We ran r²SCAN on Li4(SO4)S in No. 46 and found that its formation energy is -1.80 eV/atom.
When LaCu5Si3 in Cmcm is calculated with r²SCAN, the volume is 15.2 Å³/atom.
When LiNb2Se in P4/nmm is calculated with r2SCAN+rVV10, the net magnetic moment is 0.00 μB/atom.
We ran PET-MAD, harmonic (on a structure that the potential relaxed and DFT didn't) on beryllium chromate in No. 82 and found that its lowest optical phonon at Γ (negative if imaginary) by a learned potential is 124 cm⁻¹, its highest phonon at Γ without the LO shift by a learned potential is 966 cm⁻¹, its lowest phonon among the waves that double the cell (negative if imaginary) by a learned potential is 31 cm⁻¹, its most imaginary phonon (negative, or 0 if there is none) by a learned potential is 0 cm⁻¹, its top of the phonon spectrum by a learned potential is 1054 cm⁻¹ and its mean phonon frequency by a learned potential is 478 cm⁻¹.
When GdBe2 in Fd-3m is calculated with r2SCAN+rVV10, the volume is 15.2 Å³/atom.
We ran r2SCAN+rVV10 on (AsCl3)(AsOCl3) in No. 8 and found that its density is 2.32 g/cm³, its energy above competing phases is 40 meV/atom and its cohesive energy is 2.70 eV/atom.
We ran r2SCAN+rVV10 on CsTiCl3 in P63/mmc and found that its largest atomic moment is 1.35 μB and its magnetisation is 0.00 T.
When K2Eu2OS2 in No. 139 is calculated with GGA-PBE, the largest atomic moment is 6.58 μB, the magnetisation is 0.88 T, the size of the spin polarisation at Fermi level is 88 % and the lead of parallel spins over the best other order is 0.0 meV per magnetic atom.
We ran r²SCAN on CsGaO2 in Fd-3m and found that its net magnetic moment is 0.00 μB/atom.
We ran GGA-PBE on La4Rh3Te4 in No. 44 and found that its formation energy is -1.20 eV/atom.
We ran r2SCAN+rVV10 on CrSeBr in Pmmn (remark: the magnetic order is undecided) and found that its net magnetic moment is 1.00 μB/atom.
We ran r²SCAN on Nb6IrSi in C2 and found that its volume is 17.4 Å³/atom.
When tetrachloroplumbane in No. 187 is calculated with GGA-PBE, the net magnetic moment is 0.00 μB/atom.
When Mg2NCl in P3m1 is calculated with r²SCAN, the computed least direct gap is 2.83 eV.
When diboron trioxide in No. 145 is calculated with r²SCAN, the formation energy is -2.51 eV/atom. As measured, B2O3 (phase not stated) has a formation enthalpy of -1273.5 kJ/mol, or -2.6398 eV/atom (298.15 K).
When CaMnVTe3 in No. 187 is calculated with r2SCAN+rVV10, the density is 5.60 g/cm³, the energy above competing phases is 36 meV/atom and the cohesive energy is 4.02 eV/atom.
We ran r2SCAN+rVV10 on BaNi3Zn5 in No. 63 and found that its volume is 16.5 Å³/atom.
When Pd2Th3O8 in No. 139 is calculated with r²SCAN, the density is 9.44 g/cm³, the energy above competing phases is 81 meV/atom and the cohesive energy is 6.75 eV/atom.
We ran r2SCAN+rVV10 on RbSc2F7 in No. 139 and found that its net magnetic moment is 0.00 μB/atom.
We ran r2SCAN+U on Fe3VO4(OH)4 in No. 8 and found that its largest atomic moment is 3.95 μB, its magnetisation is 0.00 T and its lead of parallel spins over the best other order is -48 meV per magnetic atom.
When Li2AgVO4 in No. 121 is calculated with r2SCAN+rVV10, the net magnetic moment is 0.00 μB/atom.
When NdTc2Si2 in No. 139 is calculated with r²SCAN (remark: 4f moments left out; the magnetic order is undecided), the net magnetic moment is 0.25 μB/atom.
When Zr2NbCu in No. 129 is calculated with r2SCAN+rVV10, the computed band gap is 0.00 eV.
We ran HSE on NaAgI2 in No. 122 and found that its computed least direct gap is 3.50 eV.
When CdIn2Se4 in I-42m is calculated with r2SCAN+rVV10, the volume is 28.5 Å³/atom.
When U2Co5B4 in Fmmm (compare: mixture) is calculated with GGA-PBE, the volume in PBE is 11.10 Å³ per atom, the formation energy in PBE is -0.393 eV per atom and the largest moment on an atom in PBE is 0.96 μB.
When LiTl in Pm-3m is calculated with GGA-PBE, the volume is 21.3 Å³/atom. Measurements on LiTl (Pm-3m) find a volume of 20.27 Å³/atom (diffraction).
When CsBeVO4 in No. 164 is calculated with r2SCAN+rVV10, the bulk modulus is 50 GPa.
When Ca2FeO3 in No. 12 is calculated with r2SCAN+U, the formation energy is -2.63 eV/atom.
We ran r²SCAN on MgMn2Ni4Sn in No. 123 and found that its density is 7.63 g/cm³, its energy above competing phases is 62 meV/atom, its cohesive energy is 3.97 eV/atom and its states at Fermi level is 0.59 per eV per atom.
We ran r2SCAN+rVV10 on Tl3PO4 in Fm-3m and found that its net magnetic moment is 0.00 μB/atom.
When vacancy-ordered double perovskite Cs2HfBr6 in Fm-3m is calculated with G0W0@r2SCAN, before the exciton, the computed band gap by G0W0, before the exciton is 5.77 eV.